Computed values

monoclinic CuAlCl2Br2 (space group Cm) | PBE+D3(BJ) | a-axis length 12.05 Å | unit-cell parameter b 3.576 Å | lattice parameter c 6.552 Å | density 3.825 g/cm3 | mean distance to the closest neighbouring atom 2.395 Å | β angle of the conventional unit cell 98.89 °
rhombohedral In2CS (space group R3m), -1% biaxial strain in the (0001) plane | DFT (PBEsol) | a-axis length 3.757 Å | lattice parameter c 19.93 Å | density 5.597 g/cm3 | mean distance to the closest neighbouring atom 2.260 Å | shortest center-to-vertex distance in the C coordination polyhedron 2.147 Å | longest C–X distance (X = first-shell neighbor) 2.211 Å
monoclinic Sn3SiO8 (space group P2) | DFT (PBEsol) | a-axis length 4.586 Å | unit-cell parameter b 5.592 Å | lattice parameter c 5.065 Å | density 6.552 g/cm3 | mean distance to the closest neighbouring atom 1.901 Å | β angle of the conventional unit cell 91.87 °
rhombohedral SrSc2TiO6 (space group R32) | DFT (PBE) | a-axis length 5.591 Å | lattice parameter c 14.34 Å | density 4.124 g/cm3 | mean distance to the closest neighbouring atom 1.972 Å
orthorhombic HfTi3N2 (space group Pmn2_1), +2.4% biaxial strain in the (001) plane | r2SCAN meta-GGA | a-axis length 3.158 Å | unit-cell parameter b 10.32 Å | lattice parameter c 4.935 Å | density 7.232 g/cm3 | mean distance to the closest neighbouring atom 2.114 Å | shortest center-to-vertex distance in the Ti coordination polyhedron 2.077 Å
trigonal Sn2SSe2Te (space group P3m1), +2% biaxial strain in the (0001) plane | PBE+D3(BJ) | a-axis length 3.932 Å | lattice parameter c 11.70 Å | density 5.883 g/cm3 | mean distance to the closest neighbouring atom 2.760 Å | shortest center-to-vertex distance in the S coordination polyhedron 2.671 Å | longest S–X distance (X = first-shell neighbor) 2.671 Å
hexagonal CaMg14Nb (space group P-6m2), -0.8% biaxial strain in the (0001) plane | DFT (PBEsol) | a-axis length 6.367 Å | lattice parameter c 10.21 Å | density 2.193 g/cm3 | mean distance to the closest neighbouring atom 3.053 Å | shortest center-to-vertex distance in the Ca coordination polyhedron 3.184 Å | longest Ca–X distance (X = first-shell neighbor) 3.243 Å
trigonal CSi3 (space group P3m1) | DFT (PBE) | a-axis length 3.411 Å | lattice parameter c 5.902 Å | density 2.688 g/cm3 | mean distance to the closest neighbouring atom 2.034 Å | shortest center-to-vertex distance in the Si coordination polyhedron 1.925 Å | longest Si–X distance (X = first-shell neighbor) 2.361 Å
orthorhombic TaNb3O8 (space group Cmmm) | DFT (PBEsol) | a-axis length 6.959 Å | unit-cell parameter b 6.967 Å | lattice parameter c 5.773 Å | density 6.973 g/cm3 | mean distance to the closest neighbouring atom 2.012 Å
tetragonal ScPb2SbO6 (space group I4/mmm) | r2SCAN meta-GGA | a-axis length 5.732 Å | lattice parameter c 8.106 Å | density 8.443 g/cm3 | mean distance to the closest neighbouring atom 2.163 Å
ZrHf2SSe5 (space group P3m1), +0.5% uniaxial strain along [0001] | r2SCAN+rVV10 | a-axis length 3.743 Å | lattice parameter c 18.53 Å | density 6.465 g/cm3 | mean distance to the closest neighbouring atom 2.649 Å | shortest center-to-vertex distance in the Se coordination polyhedron 2.667 Å | longest Se–X distance (X = first-shell neighbor) 2.683 Å
tetragonal Cd2ZnTe3 (space group I-4m2) | DFT (PBE) | a-axis length 4.565 Å | lattice parameter c 19.52 Å | density 5.493 g/cm3 | mean distance to the closest neighbouring atom 2.780 Å
rhombohedral Li2NbBiO6 (space group R-3), +0.8% biaxial strain in the (0001) plane | DFT (PBEsol) | a-axis length 5.252 Å | lattice parameter c 14.21 Å | density 6.042 g/cm3 | mean distance to the closest neighbouring atom 1.984 Å | shortest center-to-vertex distance in the Li coordination polyhedron 1.968 Å | longest Li–X distance (X = first-shell neighbor) 1.968 Å
rhombohedral Sb2STe2 (space group R3m), at 1.5 GPa | PBE+D3(BJ) | a-axis length 4.111 Å | lattice parameter c 28.23 Å | density 6.399 g/cm3 | mean distance to the closest neighbouring atom 2.883 Å | shortest center-to-vertex distance in the Sb coordination polyhedron 2.721 Å | longest Sb–X distance (X = first-shell neighbor) 3.169 Å
trigonal FePtNi4 (space group P3m1), +1% biaxial strain in the (0001) plane | DFT (PBEsol) | a-axis length 2.586 Å | lattice parameter c 12.14 Å | density 11.47 g/cm3 | mean distance to the closest neighbouring atom 2.465 Å | shortest center-to-vertex distance in the Ni coordination polyhedron 2.428 Å | longest Ni–X distance (X = first-shell neighbor) 2.661 Å
cubic BaSrHfSnO6 (space group F-43m) | DFT (PBEsol) | a-axis length 8.212 Å | density 7.413 g/cm3 | mean distance to the closest neighbouring atom 2.222 Å
monoclinic Ti2MoIrSi4 (space group Pm), -3% biaxial strain in the (001) plane | DFT (PBE) | a-axis length 4.695 Å | unit-cell parameter b 3.739 Å | lattice parameter c 6.471 Å | density 7.255 g/cm3 | mean distance to the closest neighbouring atom 2.428 Å | shortest center-to-vertex distance in the Mo coordination polyhedron 2.434 Å
tetragonal lithium indium oxide | DFT (PBEsol) | a-axis length 4.339 Å | lattice parameter c 9.268 Å | density 5.852 g/cm3 | mean distance to the closest neighbouring atom 2.174 Å | shortest center-to-vertex distance in the O coordination polyhedron 2.174 Å | longest O–X distance (X = first-shell neighbor) 2.179 Å; vs observed: a = 4.316, c = 9.347 Å (tetragonal, α-LiFeO2 type, X-ray diffraction)
monoclinic HfTiN2 (space group C2/m), +1.6% biaxial strain in the (001) plane | r2SCAN meta-GGA | a-axis length 10.45 Å | unit-cell parameter b 3.156 Å | lattice parameter c 5.358 Å | density 9.709 g/cm3 | mean distance to the closest neighbouring atom 2.151 Å | shortest center-to-vertex distance in the Ti coordination polyhedron 2.129 Å
tetragonal CdZnTe2 (space group P-4m2) | DFT (PBE) | a-axis length 4.509 Å | lattice parameter c 6.444 Å | density 5.488 g/cm3 | mean distance to the closest neighbouring atom 2.736 Å | shortest center-to-vertex distance in the Cd coordination polyhedron 2.847 Å | longest Cd–X distance (X = first-shell neighbor) 2.847 Å
hexagonal WAsI (space group P-6m2), at 4 GPa | PBE+D3(BJ) | a-axis length 3.304 Å | lattice parameter c 12.54 Å | density 10.80 g/cm3 | mean distance to the closest neighbouring atom 2.656 Å | shortest center-to-vertex distance in the I coordination polyhedron 2.775 Å | longest I–X distance (X = first-shell neighbor) 2.775 Å
orthorhombic FeSb2 (iron diantimonide) (space group Pnnm) | DFT (PBEsol) | a-axis length 5.775 Å | unit-cell parameter b 6.428 Å | lattice parameter c 3.118 Å | density 8.588 g/cm3 | mean distance to the closest neighbouring atom 2.525 Å | shortest center-to-vertex distance in the Sb coordination polyhedron 2.525 Å; vs observed: a = 5.82, b = 6.52, c = 3.19 Å (marcasite, single crystal, on the paper's own axes), density 8.16 g/cm³ (loellingite, 298 K)
tetragonal BaPbTi2O6 (space group I4mm), -1% biaxial strain in the (110) plane | DFT (PBE) | a-axis length 5.497 Å | lattice parameter c 9.194 Å | density 6.410 g/cm3 | mean distance to the closest neighbouring atom 2.021 Å | shortest center-to-vertex distance in the Pb coordination polyhedron 2.465 Å | longest Pb–X distance (X = first-shell neighbor) 2.495 Å
orthorhombic Cd2BiVO6 (space group Cmc2_1) | PBE+U | a-axis length 8.883 Å | unit-cell parameter b 11.61 Å | lattice parameter c 5.706 Å; vs observed: a = 8.644, b = 11.459, c = 5.646 Å (diffraction, on the paper's own axes)
tetragonal Zr2OsCu (space group P4/mmm), -0.8% uniaxial strain along [110] | DFT (PBE) | a-axis length 3.251 Å | lattice parameter c 6.662 Å | density 10.29 g/cm3 | mean distance to the closest neighbouring atom 2.826 Å | shortest center-to-vertex distance in the Cu coordination polyhedron 2.836 Å | longest Cu–X distance (X = first-shell neighbor) 2.855 Å
rhombohedral NiO (nickel monoxide) (space group R-3m), -2.4% uniaxial strain along [0001] | DFT (PBEsol) | a-axis length 2.950 Å | lattice parameter c 6.919 Å | density 7.137 g/cm3 | mean distance to the closest neighbouring atom 2.057 Å | shortest center-to-vertex distance in the Ni coordination polyhedron 2.057 Å | longest Ni–X distance (X = first-shell neighbor) 2.057 Å; vs observed: unstrained NiO (NaCl type, rhombohedrally distorted, R-3m): a = 4.18 Å; unstrained NiO (trigonal, R-3m): density 6.79 g/cm³ (296 K, X-ray density)
orthorhombic Mg2Cd2SeTe3 (space group Fmm2), +0.8% biaxial strain in the (001) plane | DFT (PBEsol) | a-axis length 9.066 Å | unit-cell parameter b 9.093 Å | lattice parameter c 12.48 Å | density 4.748 g/cm3 | mean distance to the closest neighbouring atom 2.683 Å | shortest center-to-vertex distance in the Te coordination polyhedron 2.781 Å
trigonal InAlPAs (space group P3m1) | DFT (PBE) | a-axis length 4.108 Å | lattice parameter c 6.807 Å | density 4.134 g/cm3 | mean distance to the closest neighbouring atom 2.500 Å | shortest center-to-vertex distance in the Al coordination polyhedron 2.470 Å | longest Al–X distance (X = first-shell neighbor) 2.477 Å
trigonal Al6P5N (space group P31m), +2.4% biaxial strain in the (0001) plane | DFT (PBEsol) | a-axis length 6.608 Å | lattice parameter c 6.016 Å | density 2.414 g/cm3 | mean distance to the closest neighbouring atom 2.194 Å | shortest center-to-vertex distance in the N coordination polyhedron 1.938 Å | longest N–X distance (X = first-shell neighbor) 1.981 Å
SiO2 (space group P6222) | DFT (PBE) | a-axis length 5.131 Å | lattice parameter c 5.613 Å | density 2.339 g/cm3 | mean distance to the closest neighbouring atom 1.632 Å; vs observed: a = 5, c = 5.46 Å (high-temperature quartz, high-temperature phase, above 573 C), density 2533 kg/m³ (β-quartz, high-temperature phase)
Li3Ag2MnF8 (space group Cm) | PBE+U | a-axis length 11.49 Å | unit-cell parameter b 5.854 Å | lattice parameter c 6.811 Å | β angle of the conventional unit cell 125.7 °
Bi2Te (space group P4/nmm), at 2 GPa | PBE+D3(BJ) | a-axis length 3.864 Å | lattice parameter c 11.58 Å | density 10.48 g/cm3 | mean distance to the closest neighbouring atom 3.216 Å | shortest center-to-vertex distance in the Te coordination polyhedron 3.179 Å | longest Te–X distance (X = first-shell neighbor) 3.179 Å